DFT results

compound	space group	expt.	theory	enthalpy of formation [eV/atom]
omeiite (OsAs2)	-	-	r2SCAN-L	-0.2
Cs2ZnGe3Se8	P212121	-	r2SCAN0	-0.8
Fe3Al	Fm-3m	formation enthalpy = -0.202 eV/atom (assessed experimental data)	r2SCAN0	-0.1
covellite copper monosulfide	P63/mmc	formation enthalpy = -53.1 kJ/mol, or -0.275 eV/atom (covellite, 298.15 K)	PBE+D3	-0.2
zincblende beryllium telluride	-	-	B3LYP	-0.6
Yb2CdS4	Fd-3m	-	HSE06+D3	-1.7
calcium iridate	Cmcm	-	r2SCAN+D3	-1.9
MoPt	Pmma	-	AM05	-0.4
Th3Si2	P4/mbm	formation enthalpy = -0.5906 eV/atom (tetragonal, 298 K)	vdW-DF3-opt2	-0.7
α-tantalum hemicarbide	-	formation enthalpy = -200.4 kJ/mol, or -0.6924 eV/atom (powder, 298 K, torsion-effusion CO equilibrium pressures at 1740-1900 K)	optB86b-vdW	-0.6
rocksalt calcium sulphide	Fm-3m	formation enthalpy = -480 kJ/mol, or -2.5 eV/atom (298 K)	r²SCAN	-2.5
Fe2Mo3O8	P63mc	-	r2SCAN+U	-1.8